Simulation summary

Within r²SCAN, BaZnSi in P-6m2 is found to have a computed band gap E_g of 0.00 eV.
trigonal In5GaAs6 in P3m1 was studied in PET-MAD-S 1.6 (machine-learned potential), where its V/N equals 27.5 Å³ per atom.
Co2AlGe2 in P-3m1 (+1% biaxial strain in the (0001) plane) was studied in HSEsol+SOC, where its V/N equals 12.9 Å³ per atom.
tetragonal lithium gallium diselenide (LiGaSe2) in P-4m2 was studied in PBEsol+SOC, where its hole conductivity effective mass (directional harmonic mean) equals 0.393 m_e.
Within GGA-PBEsol, tetragonal CaY2SnC in P4/mmm is found to have a formation energy per atom of -0.62 eV atom⁻¹.
Within HISS, Zn4TaNbN6 in C2 is found to have a frequency of the lowest Γ-point optical mode (negative values denote imaginary frequencies) of 85.33 cm⁻¹.
Within r²SCAN, InGa5P3Sb3 in P3m1 (on the lattice of InAl5P3Sb3) is found to have an average nearest-neighbor distance of 2.485 angstrom and a mean Ga-site bond distance (CN = 4) of 2.534 angstrom.
tetragonal MgHg2Zn2S5 in I-4m2 was studied in PET-MAD-S 1.6 (machine-learned potential), where its V/N equals 22.7 Å³ per atom.
Ta4TiCN4 in P3m1 was studied in GGA-PBEsol, where its frequency of the lowest Γ-point optical mode (negative values denote imaginary frequencies) equals 72.47 cm⁻¹.
Within revPBE0, monoclinic InGa3P4 in Pm is found to have a computed band gap E_g of 2.58 eV.
monoclinic La2Ag2O5 in C2/m was studied in r2SCAN+D4, where its formation energy per atom equals -2.16 eV atom⁻¹.
Within SevenNet-0+D3(BJ) (machine-learned potential), rhombohedral CS14 in R-3m (at 6 GPa) is found to have a V/N of 19.9 Å³ per atom. Measurements on CS14 (R-3m) at ambient pressure find a volume of 25.30 Å³/atom (diffraction).
tetragonal HfNi6Ga in P4/mmm was studied in GGA-PBEsol, where its electronic density of states near the Fermi level (within about 0.2 eV) equals 0.769 states/eV per atom, its G_H equals 88.56 GPa, its Young's modulus E in the Hill approximation equals 232.2 GPa, its C11 equals 283.0 GPa, its C12 equals 158.3 GPa and its C13 equals 173.6 GPa.
monoclinic CsHF in C2/m (-1.5% uniaxial strain along [100]) was studied in PET-OMAD-S (machine-learned potential), where its V/N equals 22.3 Å³ per atom.
Within PET-MAD-S 1.6 (machine-learned potential), trigonal Cr6S in P-31m is found to have a V/N of 12.1 Å³ per atom.
CaCu2Au3 in P6/mmm (on the lattice of CaCu2Zn3) was studied in HISS, where its electronic density of states near the Fermi level (within about 0.2 eV) equals 0.230 states/eV per atom.
hexagonal vanadium monophosphide (VP) in P-6m2 was studied in r²SCAN, where its formation energy per atom equals -0.86 eV atom⁻¹. When VP (P63/mmc) is measured, the formation enthalpy is -255.2 kJ/mol (298 K).
Within HSE, tetragonal Y2TiNbGe2 in P-4m2 is found to have a net magnetic moment μ of 0.07 μB per atom.
Within r²SCAN, hexagonal ScTeH in P-6m2 is found to have a V/N of 16.8 Å³ per atom.
orthorhombic In3GaAs3P in Pmm2 was studied in GGA-PBEsol, where its maximum phonon frequency at Γ (simulation cell) equals 315.3 cm⁻¹ and its mixing enthalpy with respect to Pmm2 In3GaP4 and Pmm2 In3GaAs4 equals 7.046 meV atom⁻¹.
Within r2SCAN+D3(BJ)-ATM, monoclinic SrBiBS4 in C2/m (+1.2% biaxial strain in the (100) plane) is found to have a computed band gap E_g of 2.16 eV.
tetragonal Cs2PtF4Cl2 in I4/mmm was studied in PET-MAD-S 1.6+D3(BJ) (machine-learned potential), where its V/N equals 22.1 Å³ per atom.
Within HSE, W8Al3B in P422 (remark: without LO-TO splitting) is found to have a highest optical phonon frequency at Γ of 578 cm⁻¹.
cubic MgInGa4S8 in F-43m was studied in CHGNet 0.3.0 (machine-learned potential), where its frequency of the lowest Γ-point optical mode (negative values denote imaginary frequencies) equals 18.20 cm⁻¹.
Within r²SCAN, trigonal Mg6SeO5 in P31m is found to have a computed band gap E_g of 3.58 eV.
orthorhombic BaPb3Se4 in Cmmm was studied in DFT-LDA (remark: doubtful), where its mean clamped-ion dielectric constant equals 15.19 and its zero-frequency electronic refractive index (directional average) equals 3.897.
tetragonal Pt5InAl4 in P4/mmm was studied in optB86b-vdW, where its electronic density of states near the Fermi level (within about 0.2 eV) equals 0.306 states/eV per atom.
Within GGA-PBEsol, ScGa2AlN4 in P-42m is found to have a V/N of 11.8 Å³ per atom.
Ca2Ga3Si in Cm was studied in PET-OMAD-S (machine-learned potential), where its V/N equals 20.0 Å³ per atom.
MgCd2Zn2S5 in Imm2 was studied in MACE-MPA-0+D3(BJ) (machine-learned potential), where its V/N equals 22.2 Å³ per atom.
Within r²SCAN, BaY3Pd in Pm-3m is found to have an isotropically averaged Drude plasma energy of 2.684 eV and a ρ × λ (directional average) of 17.48 10⁻¹⁶ Ω m².
Within GGA-PBEsol, hexagonal Hf2TiMnAl3 in P6mm is found to have a V/N of 16.3 Å³ per atom.